Computed values

Cd₃Hg₃Se₂Te₃S (space group Cm, #8)
functional: r²SCAN+rVV10
formation enthalpy: -0.40 eV per atom

SbNbO₄ (space group Cmc2₁, #36), (001) biaxial strain, ε = -1.6%
functional: HSEsol
calculated lowest direct bandgap: 3.501 eV
observed: unstrained SbNbO4 (Pna21): band gap 3.1 eV (powder, diffuse reflectance)

InAl (space group Cmcm, #63)
functional: LDA
⟨v_F⟩: 11.28 10⁵ m/s

BaSr₃Mg₂P₄ (space group Cm, #8)
functional: GLLB-SC
calculated lowest direct bandgap: 2.815 eV

Sr₃CuAg₂As₃ (space group R32, #155), at 2 GPa
functional: PET-OMat-S (machine-learned potential)
atomic volume: 24.0 Å^3/atom

NaAuSrSe₂ (space group P2/c, #13)
functional: OFR2
formation enthalpy: -1.24 eV per atom

Sc2S3 (space group C2/c)
functional: HSE06
calculated lowest direct bandgap: 2.075 eV
observed: Sc2S3 (Fddd): band gap 2.8 eV

Pt3S2Se2Te2 (space group P3m1)
functional: LDA
remark: doubtful: it relaxed to a cell whose proportions differ from the given one's by over 8%
formation enthalpy: -0.41 eV per atom